{"formula": "ZnO", "sg": "F-43m", "xc": "PBEsol", "lattice constant a [angstrom]": 4.549, "crystallographic density Dx [g cm⁻³]": 5.744, "mean nearest-neighbour (NN) spacing [angstrom]": 1.970, "mean interatomic distance between zinc and its 4 nearest neighbouring atoms [angstrom]": 1.970, "lab value": "a = 4.47 Å (zinc-blende); ZnO (zincite, P63mc): density 5.606 g/cm³"}
{"formula": "Al3PAs2", "sg": "P3m1", "case": "(11-20) surface, 7.9 Å film", "xc": "PET-OMat-S (machine-learned potential)", "surface formation energy [J m⁻²]": 0.74}
{"formula": "gallium antimonide", "sg": "I-4m2", "case": "(100) surface, 8.3 Å thick film", "xc": "PBE", "surface formation energy [J m⁻²]": 0.34}
{"formula": "WMoSe4", "sg": "P-6m2", "case": "neutral Mo-on-W antisite, under +3% of biaxial strain in the (0001) plane, 24-atom cell", "xc": "PBE", "calculated max. energy gap near EF [eV]": 0.639, "calculated gap between the highest occupied and lowest unoccupied levels [eV]": 0.639, "lab value": "Mo0.5W0.5Se2 (monolayer, P63/mmc): optical gap 1.63 eV (monolayer, 12 K, photoluminescence)"}